According to HSE06, triclinic Ba₂AlGa₃O₈ (barium aluminum gallium oxide) (P1, no. 1) has a heat of formation of -2.5 eV/atom.

According to PBEsol, Pd2AgSn (P4/mmm) has a DOS near EF (about ±0.2 eV) of 0.436 states/eV per atom, a second-order elastic constant C11 of 145.6 GPa, a second-order elastic constant C12 of 152.3 GPa, a second-order elastic constant C13 of 130.4 GPa, a second-order elastic constant C33 of 181.6 GPa and a second-order elastic constant C44 of 44.15 GPa.

At the rVV10 level, rhombohedral Sb₂S₂Se (R3̄m, no. 166) (ε_biax = -2.25% in the (0001) plane, all other strains zero) (remark: without LO-TO splitting) shows a highest phonon wavenumber at q = 0 (without LO–TO splitting) of 275 cm⁻¹.

According to SCAN, Cs2TeBr4I2 (I4/mmm) has a calculated band-gap energy of 1.7 eV. When Cs2TeBr4I2 (alloy, Fm-3m) is measured, the band gap is 1.73 eV (300 K, UV-vis absorption).

At the PET-MAD-S 1.6 (machine-learned potential) level, monoclinic Zr₂Te₃SeCl₄ (Cm, no. 8) ([100], [010] shear strain component = +1.5%) (remark: without LO-TO splitting) shows a highest phonon wavenumber at q = 0 (without LO–TO splitting) of 273 cm⁻¹.

At the LDA level, tetragonal Li₂CdI₄ (lithium cadmium iodide) (P4̄2m, no. 111) (biaxially strained by +1.2% in the (001) plane) shows a strain energy of 0.386 meV per atom and an average in-plane stress (tensile positive) of 0.148 GPa.

At the HSE06+D3(BJ) level, ZrTiSe4 (P2/m) (+1.5% biaxial strain in the (100) plane) shows a minimum optical phonon frequency ω_min at the Γ point (imaginary modes negative) of 62.21 cm⁻¹.

At the RPA@r²SCAN level, cubic intermetallic TiIrZnAl (F4̄3m, no. 216) shows a heat of formation of -0.7 eV/atom.

According to rev-vdW-DF2, monoclinic AlB₃N₄ (Pm, no. 6) (uniaxial [001] strain of -0.5%) has a strain energy of 0.188 meV per atom and a tension-positive uniaxial stress of -1.523 GPa.

According to vdW-DF-cx, Rh6As3P (Fmm2) has a DOS near EF (about ±0.4 eV) of 0.597 states/eV per atom.

At the r2SCAN level, monoclinic RbKTl₂Br₄ (rubidium potassium thallium bromide) (P2/m, no. 10) shows a heat of formation of -1.6 eV/atom.

According to GAM, V10NiPt (P-1) (remark: doubtful: it includes the strain energy of another functional's geometry) has a heat of formation of -0.1 eV/atom.

At the r²SCAN+D3(BJ)-ATM level, rhombohedral NaLi₂AsBr₆ (R3̄, no. 148) shows an average volume per atom of 26 A^3/atom.

At the HSE06 level, tetragonal Ga₂At₃ (I4₁/amd, no. 141) (biaxially strained by +0.75% in the (110) plane) (remark: doubtful) shows a DOS near EF (about ±0.2 eV) of 0.104 states/eV per atom.

At the PET-OMat-S (machine-learned potential) level, hexagonal intermetallic AuAl (P6₃/mmc, no. 194) shows an average volume per atom of 19 A^3/atom.

At the r²SCAN+D3(BJ) level, orthorhombic SnTe (tin telluride) (Cmcm, no. 63) shows an average volume per atom of 38 A^3/atom. In the lab, SnTe (Fm-3m) shows a volume of 31.45 Å³/atom (diffraction).